Computed values

At the SevenNet-l3i5 (machine-learned potential) level, SnSi2O6 (C2) shows a heat of formation of -2.29 eV/atom.
At the DFT (PBEsol) level, cubic MoO3Sr shows a bulk elastic modulus of 202 GPa.
According to r2SCAN+D3(BJ), C2MnO6 (P21/c) (biaxially strained by +1.2% in the (001) plane) has an average volume per atom of 13.5 Å³ per atom. In the lab, unstrained C2MnO6 (C2/c) shows a volume of 14.68 Å³/atom (diffraction).
At the DFT (PBE) level, ordered Zr0.5Hf0.5O2 (I-4m2) shows a calculated Eg of 4.04 eV.
According to DFT (PBEsol), AsGa6P5 (C222) has a heat of formation of -0.39 eV/atom.
At the rev-vdW-DF2 level, ordered SnS0.25Se0.75 (Pm) (+2% strain along the [001] axis, no transverse cell relaxation) shows a ⟨dNN⟩ of 2.746 Å, a minimum first-shell distance around Sn of 2.644 Å and a distance from Sn to its farthest first-shell neighbor of 2.825 Å.
According to HSE06@PBE, O5SnW (Pmn21) (ε_[100] = +3%, uniaxial) has a calculated minimum direct band gap of 2.918 eV.
At the SevenNet-l3i5 (machine-learned potential) level, Ni2Cu3 (R-3m) shows a heat of formation of 0.00 eV/atom.